{"formula": "Ba₂SrO₃", "sg": "P3̄m1", "xc": "rigid-ion Morse (force field)", "remark": "without LO-TO splitting", "maximum zone-center phonon frequency (no LO-TO splitting) [cm⁻¹]": 437}
{"formula": "AgCo", "sg": "R3̄m", "xc": "GGA-PBEsol", "remark": "doubtful", "lattice constant c [Å]": 13.37}
{"formula": "tausonite (strontium titanate)", "case": "+3% strain along the [001] axis, no transverse cell relaxation", "xc": "GGA-PBE", "strain energy [meV/atom]": 9.228, "uniaxial stress σ (positive in tension) [GPa]": 8.056}
{"formula": "NiPb₃P₄", "sg": "I4̄2m", "case": "under biaxial strain of -2% in the (100) plane", "xc": "GGA-PBE", "calculated bandgap [eV]": 0.00}
{"formula": "Cd7SeSTe5", "sg": "Cm", "xc": "r²SCAN", "density [g/cc]": 5.571, "average nearest-neighbor distance [Å]": 2.720, "cell parameter a [Å]": 19.63, "cell length b [Å]": 4.533, "lattice constant c [Å]": 11.07, "conventional-cell β [degrees]": 111.7}
{"formula": "YSc2In2N5", "sg": "Immm", "xc": "MACE-MPA-0 (machine-learned potential)", "mean atomic volume [Å³ per atom]": 12.8}
{"formula": "Mn2CO", "sg": "R-3m", "xc": "GGA-PBE", "remark": "doubtful: it includes the strain energy of another functional's geometry", "ΔHf [eV atom⁻¹]": -0.63}
{"formula": "AgCuCl₂", "sg": "P3m1", "xc": "GGA-PBEsol", "mean atomic volume [Å³ per atom]": 21.4}
{"formula": "LiBeP", "sg": "P4/nmm", "case": "+1.5% biaxial strain in (001), no Poisson relaxation", "xc": "r²SCAN", "strain energy [meV/atom]": 3.260, "average in-plane normal stress (+ tensile, − compressive) [GPa]": 2.839}
{"formula": "Sr₃WO₆ (tristrontium tungstate)", "sg": "R3̄", "xc": "GGA-PBEsol", "mean atomic volume [Å³ per atom]": 15.8}
{"formula": "Hf₄CrN₅", "sg": "I4/m", "case": "under biaxial strain of -3% in the (001) plane", "xc": "RPBE", "D(E) averaged from about 0.2 eV below to about 0.2 eV above EF [states/eV per atom]": 0.353, "maximum site-projected spin moment [Bohr magnetons]": 0.000}
{"formula": "ZnCdSe2", "sg": "P3m1", "xc": "HSE", "calculated lowest direct band-gap energy E_dir [eV]": 1.827, "measured": "ZnCdSe2 (alloy, F-43m): band gap = 2.1 eV (experimental value quoted from Adachi's 2009 compilation)"}
{"formula": "L10 MgIn", "case": "under biaxial strain of -2% in the (110) plane", "xc": "AM05", "mean atomic volume [Å³ per atom]": 22.2, "measured": "unstrained MgIn (P4/mmm): volume = 23.03 Å³/atom (diffraction)"}
{"formula": "PbAl2ZrO6", "sg": "P4/mmm", "xc": "SCAN", "remark": "doubtful", "harmonic mean of the directional hole effective masses [m_0]": 0.476}
{"formula": "La₂ScTiO₆", "sg": "P4/mmm", "case": "2 GPa", "xc": "GGA-PBE", "volume change [%]": -1.171}
{"formula": "ordered Mg₀.₅Zn₀.₅Te", "sg": "P3m1", "case": "under biaxial strain of -1.6% in the (0001) plane", "xc": "PBE+D3(BJ)", "mean atomic volume [Å³ per atom]": 29.9}